LaCe2In2 (Imm2), +1.6% uniaxial strain along [100], other dimensions held
functional: DFT (r2SCAN)
total magnetic moment per atom: 0.4 μB/atom

Zn<sub>6</sub>NbMn (P4/mmm)
functional: DFT-PBEsol
total magnetic moment per atom: 0.2 μB/atom

NiInCu<sub>2</sub>F<sub>8</sub> (Cmmm)
functional: r²SCAN+rVV10
remark: doubtful: the cells may be in different spin or electronic states, so their differences needn't come from the stated change
total magnetic moment per atom: 0.2 μB/atom

Sr3Ru2O7 (I4/mmm)
functional: DFT-PBEsol
total magnetic moment per atom: 0.3 μB/atom

IrNi5CuPd (Immm)
functional: DFT (r2SCAN)
remark: doubtful
total magnetic moment per atom: 0.5 μB/atom

Cu<sub>4</sub>Ag<sub>3</sub>Co (Pmm2)
functional: DFT-PBEsol
total magnetic moment per atom: 0.1 μB/atom

Ta5Fe4Co (P4/mmm)
functional: DFT (LDA)
total magnetic moment per atom: 0.4 μB/atom

GaMnGe (P4/nmm), spins ferromagnetic
functional: LAK
total magnetic moment per atom: 1.1 μB/atom
observed: GaMnGe (P4/nmm): net moment = 0.553 μB/atom (at 4.2 K, from the saturation magnetisation)